First-principles data

[r2SCAN] Y3GaO6 in Cmc21: volume = 13.3 Å³/atom
[optB88-vdW] BaPdS2 in Cmcm, -2% biaxial strain parallel to (001): volume = 25.3 Å³/atom
[r2SCAN+rVV10] W2O3I2Br2 in P1: volume = 24.5 Å³/atom
[r2SCAN+rVV10] beta-KrF2 in P42/mnm, at 8 GPa: volume = 15.5 Å³/atom
[PBEsol] VAsSiO in Pmma: volume = 13.4 Å³/atom
[PBEsol] BaCuSF (barium copper sulfur fluoride) in P4/nmm: volume = 18.2 Å³/atom
[r2SCAN] V4GaPb in P4/mmm: volume = 15.2 Å³/atom
[optB88-vdW] B4NP2As in P3m1, at 10 GPa: volume = 10.4 Å³/atom
[PBEsol] CdHg2Zn2Te5 in R3m: volume = 31.8 Å³/atom
[r2SCAN+rVV10] G-phase MnAl12: volume = 15.6 Å³/atom
[PBEsol] monoclinic Y2O3 in C2/m, +3% biaxial strain in the (010) plane: volume = 14.0 Å³/atom [experimental value: unstrained Y2O3 (Ia-3): volume 14.87 Å³/atom (diffraction)]
[PET-OMat-S (machine-learned potential)] MgZn3STe3 in Amm2, uniaxial strain ∥ [100]: +1%: volume = 28.5 Å³/atom
[r2SCAN] NbGeC2 in P3m1, +2% biaxial strain parallel to (0001): volume = 13.5 Å³/atom
[r2SCAN] Li2PbSnS2Se2 in C2: volume = 24.2 Å³/atom
[PET-OMat-S (machine-learned potential)] cubic cobalt monogermanide, -0.75% biaxial strain parallel to (111): volume = 12.4 Å³/atom
[PBEsol] LaNiRuSi2 in P4/nmm: volume = 16.4 Å³/atom
[r2SCAN] ordered Cs0.5Na0.5Br in P4/nmm: volume = 38.4 Å³/atom
[N12] Hf2Pd3Si4 in P-3m1: volume = 17.3 Å³/atom
[PBEsol] Zr2TiWN4 in C2/m, -1% biaxial strain parallel to (100): volume = 10.5 Å³/atom
[PET-OMAD-S (machine-learned potential)] In3Al3As4P2 in Cm: volume = 24.5 Å³/atom
[r2SCAN] Ta2VWN4 in P3m1: volume = 10.1 Å³/atom
[r2SCAN] Lu4CS3 in Cmmm: volume = 18.5 Å³/atom
[HSE06+D3] Zr2Sn2S5Se3 in P3m1, at 4 GPa: volume = 21.7 Å³/atom
[SOGGA11] Sc4NiIn3 in P4/mmm, spins alternating (100) planes: volume = 22.2 Å³/atom
[AM05] RbNaZnS2 in C2/c: volume = 25.4 Å³/atom
[r2SCAN] Ba3BiAs4 in Immm, uniaxial strain ∥ [001]: +0.75%: volume = 34.0 Å³/atom
[OFR2] ZrNb2WC4 in R3m: volume = 11.3 Å³/atom
[PET-MAD-S 1.6 (machine-learned potential)] brannerite-type ZnV2O6 in C2/m: volume = 11.0 Å³/atom [experimental value: ZnV2O6 (C2): volume 11.07 Å³/atom (diffraction)]
[r2SCAN] Cs2TiClBr5 in I4mm: volume = 34.5 Å³/atom
[BEEF-vdW] In4S2SeTe3 in Imm2: volume = 28.3 Å³/atom
[HISS+SOC] MgHf3N4 in Pm-3m: volume = 11.2 Å³/atom
[HISS] Mn2Fe3Pt2Co in Pmm2 (remark: doubtful: the cell isn't fully relaxed): volume = 14.4 Å³/atom